crystal  space group  theory  cell volume per atom [Å³ per atom]  lab value
tetragonal V5GeB2  I4/mcm  r²SCAN  11  -
orthorhombic NiPS  Pbcn  r2SCAN+rVV10  16  NiPS (P213): volume = 14.16 Å³/atom (diffraction)
monoclinic Ba6AgAu3  P2_1/m  r²SCAN  42  -
monoclinic La3PtAg  C2/m  r²SCAN  30  -